DFT results

Co1 Pt1 (Pm-3m, #221) was studied in AM05, where its formation energy equals 0.13 eV per atom. Experiment gives Co1 Pt1 (P4/mmm) a formation enthalpy of -25 kJ/mol (thermochemical compilation).
Within r²SCAN, calcite lutetium borate (-2% biaxial strain in the (0001) plane) is found to have a hole mass (harmonic mean over directions) of 1.310 m_e, an energy relative to the unstrained cell of 9.218 meV/atom and a mean in-plane stress, positive in tension of -6.013 GPa.
Al1 Cu1 Ti2 (P4/mmm, #123) was studied in GGA-PBEsol, where its density of states within about 0.2 eV of the Fermi level equals 0.854 states/eV per atom and its mean Fermi velocity equals 2.765 10⁵ m/s.
B2 NiMn (Pm-3m, #221) (-2% biaxial strain in the (001) plane) was studied in LDA, where its volume equals 11.4 Å³ per atom. Experiment gives unstrained NiMn (Pm-3m) a volume of 13.23 Å³/atom (diffraction).
Within GGA-PBEsol, ordered Mg0.5Zn0.5O (P3m1, #156) (at 1.5 GPa) is found to have a volume of 11.7 Å³ per atom.
I3 N1 Na6 (Fm-3m, #225) was studied in HSE06, where its calculated band gap equals 1.42 eV.
Within r²SCAN, K2 O7 Zn6 (P42/mnm, #136) (-0.8% biaxial strain in the (001) plane) is found to have an electron effective mass of 0.27 electron masses.
KCo2In9 (P6/mmm) (at 2 GPa) was studied in GGA-PBE, where its density of states within about 0.4 eV of the Fermi level equals 0.338 states/eV per atom.
niobium phosphide (I41md, #109) was studied in GGA-PBEsol, where its lowest optical phonon at the zone centre (negative if imaginary) equals 184.0 cm⁻¹.
C2 Si1 Ti1 (P63mc, #186) (+3% biaxial strain in the (0001) plane) was studied in GGA-PBE, where its electron effective mass equals 0.44 electron masses.
praseodymium nitride (Fm-3m, #225) (+1% biaxial strain in the (001) plane) was studied in GGA-PBEsol, where its magnetic moment equals 0.93 μB per atom.
ordered PbSe0.5Te0.5 (P3m1, #156) was studied in GGA-PBE, where its volume equals 40.9 Å³ per atom.